{"formula": "orthorhombic Ca2CdAs2", "sg": "Cmc2_1", "case": "neutral As vacancy defect (8-fold site), 30-atom cell", "xc": "r2SCAN+D3(BJ)", "total spin magnetic moment of the cell [μB]": 1, "largest atomic spin magnetic moment [μB]": 0.087}
{"formula": "orthorhombic ZrPdSi", "sg": "Pnma", "case": "Li dopant on a Pd site, 1 in 8", "xc": "r2SCAN+rVV10", "remark": "doubtful: it includes the strain energy of another functional's geometry", "substitutional energy [eV]": 1.53}
{"formula": "tetragonal CuZn2AlS4", "sg": "I-42m", "case": "Pb dopant on an Al site, 1 in 5", "xc": "DFT-r2SCAN", "total spin magnetic moment of the cell [μB]": 1, "largest atomic spin magnetic moment [μB]": 0.131}
{"formula": "Cs2Pd3S4", "sg": "Fmmm", "xc": "DFT-PBEsol", "volume [Å³/atom]": 25.9, "expt.": "Cs2Pd3S4 (C2/m): volume 25.94 Å³/atom (diffraction)"}